First-principles data

With DFT-PBEsol, we obtain for ZrS2 (space group P21/c) (+0.75% uniaxial strain along [001]) a volume of 20.0 Å³ per atom.
Calculations on Ge11Si3 (space group Cm) with DFT-PBEsol yield a volume of 22.1 Å³ per atom.
Calculations on LuBa2Cu3O6 (space group P4/mmm) (-0.8% biaxial strain in the (001) plane) with DFT-r2SCAN yield a volume of 14.4 Å³ per atom. In experiments on unstrained LuBa2Cu3O6 (P4/mmm), the volume is 14.55 Å³/atom (diffraction).
Calculations on cubic BaTiO3 (space group Pm-3m) (+0.8% biaxial strain in the (001) plane) with DFT-PBE yield a volume of 13.1 Å³ per atom. Experimentally, unstrained BaTiO3 (Pm-3m) has a volume of 12.89 Å³/atom (diffraction).
With DFT-r2SCAN, we obtain for cubic K2SrNiN6O12 (space group Fm-3, No. 202) (4.5 GPa) a volume of 11.8 Å³ per atom. Experimentally, K2SrNiN6O12 (Fm-3) at ambient pressure has a volume of 13.18 Å³/atom (diffraction).
Calculations on rhombohedral KSbN2O8 (space group R-3, No. 148) with PET-OMat-S (machine-learned potential) yield a volume of 12.3 Å³ per atom.
With PET-MAD-S 1.6 (machine-learned potential), we obtain for CuInSn2P4 (space group I-4) (-1.2% uniaxial strain along [001]) a volume of 23.4 Å³ per atom.
With PET-OMAD-S (machine-learned potential), we obtain for tetragonal Li4SrSe2I2 (space group P4/mmm, No. 123) (uniaxial strain ε = -2% along [110]) a volume of 27.0 Å³ per atom.
Calculations on InGaAs2 (space group P3m1) with DFT-r2SCAN yield a volume of 25.6 Å³ per atom.
With PET-OMat-S (machine-learned potential), we obtain for monoclinic W3MoGe2Si6 (space group C2/m, No. 12) a volume of 14.1 Å³ per atom.
Calculations on tetragonal ordered InP0.5As0.5 (space group P-4m2, No. 115) with PET-OMat-S (machine-learned potential) yield a volume of 28.0 Å³ per atom.
Calculations on trigonal AgInAu2Sn (space group P3m1, No. 156) (2 GPa) with DFT-PBE yield a volume of 21.9 Å³ per atom.
With DFT-PBEsol, we obtain for trigonal ordered W0.375Mo0.625N (space group P3m1, No. 156) (6 GPa) a volume of 9.7 Å³ per atom.
Calculations on hexagonal NaNbSe2 (space group P6_3/mmc, No. 194) ((0001) biaxial strain, ε = +2.4%) with vdW-DF-cx yield a volume of 21.1 Å³ per atom. In the lab, unstrained NaNbSe2 (P63/mmc) shows a volume of 20.10 Å³/atom (diffraction).
With WC, we obtain for orthorhombic Na2ScTe2F (space group Cmmm, No. 65) a volume of 25.0 Å³ per atom.
Calculations on 3R-MoS2 (uniaxial strain ε = +2.4% along [11-20]) with DFT (LDA) yield a volume of 17.0 Å³ per atom. When unstrained MoS2 (R3m) is measured, the volume is 17.73 Å³/atom (diffraction).